Simulation summary

DFT (PBEsol) run on Cs3 Cu2 P2 Rb1 (space group Pm) (remark: without LO-TO splitting) finished: top optical phonon = 347 cm-1
hybrid DFT (HSE06) run on ZnAl2SnO6 (space group R3) finished: calculated band gap = 4.54 eV
DFT (r2SCAN) run on post-perovskite MgGeO3 (space group Cmcm), +1% biaxial strain in the (010) plane finished: volume = 9.2 Å³/atom; vs experimental value: unstrained MgGeO3 (C2/c): volume 10.88 Å³/atom (293 K, diffraction)
TM run on Au1 B4 (space group R3̄m) finished: energy of formation = 0.52 eV/atom
AM05+U run on BeZnCd2SeTe3 (space group Amm2) finished: volume = 27.9 Å³/atom
r2SCAN+D4 run on Mg2 O3 Zn1 (space group Cmc2₁) (remark: doubtful: it includes the strain energy of another functional's geometry) finished: energy of formation = -2.55 eV/atom
DFT (PBEsol) run on Au4Pb4BiSb3 (space group P-43m) finished: bulk modulus = 72 GPa
DFT (LDA) run on Br2 Ga1 I1 (space group P6₃/mmc), ε_biax = -1% in the (112̄0) plane (remark: doubtful: it relaxed to a cell whose proportions differ from the given one's by over 8%) finished: volume = 35.1 Å³/atom